Simulation summary

compound  symmetry  experimental value  method  remark  result
InNaTe2  #140  a = 8.33, c = 7.27 Å (diffraction)  PBE0  -  lattice parameter a 8.355 angstrom; cell parameter along the c axis 7.235 angstrom
magnesium aluminum oxide spinel  #227  formation enthalpy = -2299 kJ/mol, or -3.404 eV/atom (298 K, NIST-JANAF thermochemical tables)  DFT-HSE06  -  formation energy -3.10 eV per atom
rock-salt vanadium mononitride  -  -  RPBE  in its own antiferromagnetic order  magnetic moment 0.00 μ_B/atom
scheelite calcium tungsten oxide  -  highest zone-centre phonon = 911 cm⁻¹ (room-temperature Raman scattering)  DFT (LDA)  without LO-TO splitting  maximum zone-center phonon frequency (no LO-TO splitting) 917 cm⁻¹